compound	space group	case	experimental value	functional	remark	result
GaAl5P4Sb2	Cm	-	-	rSCAN	-	hole mass (harmonic mean over directions) 0.315 m_e
Ge6S3Se2Te	Cm	-	-	PET-OMAD-S (machine-learned potential)	without LO-TO splitting	top optical phonon 268 cm-1
Cs2CdPb	Cmcm	-	-	optB88-vdW	-	shear modulus (Hill average) 5.64 GPa; Young's modulus (Hill average) 14.90 GPa; Poisson's ratio (Hill average) 0.320; longitudinal speed of sound in a polycrystal 2.008 km/s; transverse speed of sound in a polycrystal 1.033 km/s
AuSbO2	R-3m	-	-	PBEsol	-	energy of formation -0.1 eV/atom
VGa12	Im-3	-	-	r²SCAN	-	theoretical band gap 0.0 eV
MoSn3Se8	P3m1	-	-	rev-vdW-DF2	-	volume 25 Å³/atom
Mo2Co5Rh	Amm2	+2% equibiaxial strain in (010)	-	HSE03	-	theoretical band gap 0.0 eV
Zr3TiS8	Cmmm	-	-	PBEsol	-	energy of formation -1.4 eV/atom
alpha-NO2	-	-	-	BEEF-vdW	-	Poisson's ratio (Hill average) 0.270
C10H4F2O2S	Pnma	-	-	DSH	-	theoretical band gap 6.3 eV
eriochalcite (H4CuO2Cl2)	-	at 7.5 GPa	-	LDA+U	-	net moment 0.1 μB/atom
TiNb6Al	Amm2	-	-	PBEsol	-	density of states within about 0.2 eV of the Fermi level 1.057 states/eV per atom
Al5Ga3N8	C222	-	-	r²SCAN	-	density 5.452 g/cm³; mean distance to the nearest neighbour 2.027 Å; lattice constant a 5.810 Å; lattice constant b 8.229 Å; lattice constant c 5.811 Å; mean distance from the Al site to its 6 nearest neighbours 2.042 Å
Na2Li2MoO4	C2/m	-	-	PBEsol	-	net moment 0.2 μB/atom
Sn2SeTe	Pmn21	-	-	r²SCAN+rVV10	-	lattice constant a 4.272 Å; lattice constant b 11.89 Å; lattice constant c 4.731 Å; density 6.137 g/cm³; mean distance to the nearest neighbour 2.846 Å; shortest distance from Sn to its first shell of neighbours 2.738 Å
Fe14CoNi	I4/mmm	-1% equibiaxial strain in (001)	-	PBEsol	-	density of states within about 0.4 eV of the Fermi level 0.953 states/eV per atom; spin polarisation near the Fermi level 6.04 %; largest spin moment on one atom 2.388 μB; energy relative to the unstrained cell 2.070 meV/atom; mean in-plane stress, positive in tension -2.643 GPa
C3H5N9	P-1	-	volume 9.92 Å³/atom (150 K, diffraction)	PET-MAD-S 1.6+D3(BJ) (machine-learned potential)	-	volume 10 Å³/atom
TiO2(B)	-	shear strain of +4.5% between the [001] and [010] directions	-	HSE06	-	mean distance to the nearest neighbour 1.842 Å; shortest distance from Ti to its first shell of neighbours 1.753 Å; longest distance from Ti to its first shell of neighbours 2.119 Å
KLaZr2O6	P4/mmm	-	-	revTPSS	-	energy of formation -3.2 eV/atom
MnFe2Ni8	C2/m	under uniaxial strain of +3.6% in the [100] direction	-	PBEsol	-	lattice constant a 13.05 Å; lattice constant b 3.426 Å; lattice constant c 5.548 Å; density 8.848 g/cm³; mean distance to the nearest neighbour 2.444 Å; shortest distance from Fe to its first shell of neighbours 2.430 Å
In4P3As	R3m	-	-	r²SCAN	without LO-TO splitting	top optical phonon 331 cm-1
X2-Y2SiO5	-	+2% equibiaxial strain in (001)	Y2SiO5 (C2/c): a = 14.406, b = 6.728, c = 10.421 Å (diffraction, on the paper's own axes); unstrained Y2SiO5 (C2/c): density 4490 kg/m³ (I2/a setting)	r²SCAN	-	lattice constant a 14.73 Å; lattice constant b 6.876 Å; lattice constant c 10.36 Å; density 4.305 g/cm³; mean distance to the nearest neighbour 1.854 Å; shortest distance from Y to its first shell of neighbours 2.214 Å
rutile VO2	-	-	-	r²SCAN+SOC	-	density of states within about 0.2 eV of the Fermi level 0.461 states/eV per atom; largest spin moment on one atom 1.112 μB; largest orbital moment on one atom, in size 0.022 μB
Ca2Ag2CuNi7	Pm	-	-	r²SCAN+rVV10	-	energy of formation 0.0 eV/atom
MnPt3	P4/mmm	+2.4% biaxial strain in the (001) plane	-	SevenNet-0 (machine-learned potential)	-	energy relative to the unstrained cell 11.31 meV/atom; mean in-plane stress, positive in tension 4.867 GPa
AuCu2Sn3	P63/mmc	-	-	WC	-	density of states within about 0.4 eV of the Fermi level 0.335 states/eV per atom
Au3AgIn3Sb2	C222	-	-	vdW-DF-cx	doubtful: it includes the strain energy of another functional's geometry	energy relative to the I-4m2 order 3.461 meV/atom
MgGe2I6	C2/m	-	-	r²SCAN+rVV10	-	volume 35 Å³/atom
Rh2NiAg3	C2/m	-	-	r²SCAN+rVV10	-	volume 15 Å³/atom
GdLa3O	P4/mmm	-	-	r²SCAN	-	volume 28 Å³/atom
AcCd2BiO6	R3	-3.6% biaxial strain parallel to (0001), zero out-of-plane strain	-	HSE06	-	mean distance to the nearest neighbour 2.125 Å; shortest distance from Ac to its first shell of neighbours 2.360 Å; longest distance from Ac to its first shell of neighbours 2.550 Å
MgAg5Al4	P4/mmm	-	-	r²SCAN-L	-	energy of formation 0.0 eV/atom